Calculated properties

As measured, WO3 (P21/c) has a volume of 13.22 Å³/atom (diffraction). According to r2SCAN meta-GGA, WO3 (tungsten trioxide) in No. 63 has an average volume per atom of 14.0 Å3/atom. At the PET-OMAD-S (machine-learned potential) level, Hf5Te4(001) surface in No. 87 (film 3.8 angstroms in thickness) shows a surface energy of 1.26 J m-2. According to GGA-PBEsol, Li4AgCl5(100) surface in No. 139 (film 3.7 angstroms in thickness) has an ionization energy of 5.92 eV. According to DFT-LDA, a sheet of InGaSe2 in P3m1 (3 layers) has a cleaving energy of 0.16 J m-2. At the DFT-LDA level, GaAlAsBi(11-20) surface in No. 160 (film 6.3 angstroms in thickness) shows a surface energy of 0.57 J m-2. According to r2SCAN meta-GGA, beta-sodium borohydride(001) surface in No. 137 (film 5.8 angstroms in thickness) (remark: doubtful: it includes the strain energy of another functional's geometry) has a surface energy of 0.18 J m-2. At the MACE-MPA-0 (machine-learned potential) level, CdZn2Te3(100) surface in No. 119 (film 4.4 angstroms in thickness) shows a surface energy of 0.15 J m-2. At the DFT-LDA level, MgCd4ZnS6 in No. 6 shows a CBM effective mass of 0.15 m₀. According to GGA-PBEsol, Mo_Ta in TaNbO5 in No. 11 (on 1 of 4 sublattice sites) has a cell parameter a of 3.826 Å, a b-axis lattice constant of 7.693 Å, a c of 6.765 Å, an average nearest-neighbor distance at the 6-coordinate dopant site of 1.944 Å and a change in average atomic volume of -0.735 %. At the DFT-LDA level, AgCuZn2(110) surface in No. 123 (film 8.5 angstroms in thickness) (remark: doubtful) shows a density of electronic states g(E) within roughly 0.2 eV on either side of the Fermi level of 0.332 states/eV per atom. At the GGA-PBEsol level, neutral V_In (site 2 of 3) in ordered In1.5Al0.5O3 in No. 146 (40-atom host supercell) shows a net μ_spin per cell of 2.999 μ_B and a maximum local spin moment of 0.407 μ_B. At the r2SCAN meta-GGA level, neutral V_N (site 3 of 3) in Zr6CN5 in No. 164 (pure-element reservoirs, 36-atom supercell) (remark: doubtful) shows a formation energy E_f of 3.52 eV. At the GGA-PBE level, the (11-20) surface of CdHgTe2 in R3m (4.7 Å film) shows a theoretical band-gap energy of 1.58 eV. According to optB86b-vdW, Bi_S in KAuS in No. 63 (on 1 of 8 sublattice sites) has a theoretical largest energy gap near the Fermi level of 1.285 eV and a theoretical energy gap between occupied and unoccupied states of 0.158 eV. At the SevenNet-0 (machine-learned potential) level, Zr3NbN4 in No. 221 shows an E_f of -1.52 eV/atom. According to GGA-PBEsol, RbK5F6 in No. 12 has a CBM effective mass of 0.52 m₀.